Computed values

According to PET-MAD-S 1.6 (machine-learned potential), MgCd3S3Se (space group Pmmm) has a volume of 20 Å³/atom.
At the r2SCAN level, Cr1 O2 Zn1 (space group No. 166) shows a volume of 11 Å³/atom.
According to HSE06+D3, C2H3P (space group No. 36) has a volume of 14 Å³/atom.
According to PET-OMat-S (machine-learned potential), Ni2FeAl (space group Fm-3m) has a volume of 12 Å³/atom.
According to PBEsol, Co1 Cu3 Sc4 (space group No. 25) has a volume of 17 Å³/atom.
At the PET-MAD-S 1.6 (machine-learned potential) level, silver gallium sulfide (space group No. 160) shows a volume of 19 Å³/atom. As measured, AgGaS2 (I-42d) has a volume of 21.30 Å³/atom (diffraction).
According to r2SCAN, Li1 Mg1 Na1 Se4 Zr1 (space group No. 10) (-1.5% uniaxial strain along [100]) has a volume of 22 Å³/atom.
At the r2SCAN level, Zr6AgZn (space group Pm-3) shows a volume of 21 Å³/atom.
At the r2SCAN level, Cd2 Hg1 S2 Te1 (space group No. 119) shows a volume of 29 Å³/atom.
According to PBEsol, Cu3 O5 Sr2 (space group No. 65) (-0.8% uniaxial strain along [100]) has a volume of 13 Å³/atom.
According to PBEsol+D3(BJ), Ag1 C1 N1 O1 (space group No. 11) (at 1.5 GPa) has a volume of 12 Å³/atom. When Ag1 C1 N1 O1 (P21/m) at ambient pressure is measured, the volume is 14.89 Å³/atom (diffraction).
According to r2SCAN, Nb1 Rh5 V4 (space group No. 123) (+1.2% uniaxial strain along [100]) has a volume of 14 Å³/atom.
According to PBEsol, Ag2 Pd5 S1 (space group No. 107) has a volume of 15 Å³/atom.
At the SevenNet-0 (machine-learned potential) level, Be3 Cd1 Hg3 S7 (space group No. 160) shows a volume of 21 Å³/atom.
According to rev-vdW-DF2, Se1 Te7 Ti4 (space group No. 6) has a volume of 27 Å³/atom.
According to PBEsol, Fe3 Mn1 S4 (space group No. 111) has a volume of 16 Å³/atom.